Measurements on SiC (F-43m) find a band gap of 2.3 eV. At the PBEsol level, 3C-SiC shows a calculated band gap of 1.2 eV.
According to DD-r2SCANH, CH7Ga3O (P-1) has a calculated band gap of 5.0 eV.
According to PBEsol, cubic ordered Ga0.25Al0.75P (P-43m) has a calculated band gap of 1.5 eV.
At the LDA level, monoclinic In2CaSiO6 (Cc) ((001) in-plane biaxial strain of -1.2%) shows a calculated band gap of 2.2 eV.
According to PBEsol+DMFT, monoclinic TaFeLaBaO6 (Cm) has a calculated band gap of 2.0 eV.
According to GLLB-SC, Cu2Ga4S6IBr (P1) (at 1.5 GPa) has a calculated band gap of 2.4 eV.
According to r2SCAN, orthorhombic WAs (Cmcm) ((001) in-plane biaxial strain of +1.5%) has a calculated band gap of 0.0 eV.
At the HSE06 level, hexagonal TaC2 (P6/mmm) (constrained to the TaB2 lattice) shows a calculated band gap of 0.0 eV.